We ran PET-OMat-S (machine-learned potential) on Al2LuLaO6 (space group P4/mmm, No. 123) and found that its atomic volume is 11 Å^3/atom.
We ran PET-OMat-S (machine-learned potential) on HfTiO4 (space group C2) and found that its atomic volume is 13 Å^3/atom.
When TaCuS3 (space group Pnma, No. 62) is calculated with PET-MAD-S 1.6+D3(BJ) (machine-learned potential), the atomic volume is 19 Å^3/atom. Experiment gives it a volume of 19.80 Å³/atom (diffraction).
When Pd6CoMn (space group P4/mmm, No. 123) is calculated with MACE-MPA-0 (machine-learned potential), the atomic volume is 15 Å^3/atom.
We ran MS2 on AlGaSbAs (space group R3m, No. 160) and found that its atomic volume is 26 Å^3/atom.
When Ga2AlN3 (space group P3m1, No. 156) is calculated with MACE-MPA-0 (machine-learned potential), the atomic volume is 11 Å^3/atom.
When PbHfSr2O6 (space group I4/m, No. 87) is calculated with MACE-MPA-0 (machine-learned potential), the atomic volume is 15 Å^3/atom.
When SiGe (space group Pm) (+1% biaxial strain in the (001) plane) is calculated with Tersoff (force field), the atomic volume is 22 Å^3/atom.
We ran r²SCAN on SiO2 (silica) (space group C2221, No. 20) (+2% biaxial strain parallel to (001)) and found that its atomic volume is 16 Å^3/atom. Experimentally, unstrained SiO2 (C2221) has a volume of 15.08 Å³/atom (diffraction).
When Ga2In2SSe3 (space group P3m1, No. 156) is calculated with PET-MAD-S 1.6+D3(BJ) (machine-learned potential), the atomic volume is 26 Å^3/atom.
We ran LDA on TaNbP2 (space group P-6m2) and found that its atomic volume is 15 Å^3/atom.
We ran PBE+D4 on AlB3N4 (space group Imm2, No. 44) and found that its atomic volume is 10 Å^3/atom.
When calcite-type manganese carbonate (-2% biaxial strain parallel to (0001)) is calculated with PBE, the atomic volume is 10 Å^3/atom. When unstrained MnCO3 (R-3c) is measured, the volume is 10.32 Å³/atom (diffraction).
We ran PBE+D4 on α-magnesium hydride (space group P42/mnm, No. 136) and found that its atomic volume is 10 Å^3/atom. As measured, MgH2 (P42/mnm) has a volume of 10.27 Å³/atom (diffraction).
We ran r²SCAN on Mo5Si3 (space group P63/mcm) and found that its atomic volume is 14 Å^3/atom. In the lab, Mo5Si3 (I4/mcm) shows a volume of 14.17 Å³/atom (diffraction).
When Cu (copper) (space group Fm-3m, No. 225) is calculated with LAK, the atomic volume is 12 Å^3/atom. Measurements on it find a volume of 11.49 Å³/atom (180 K, diffraction).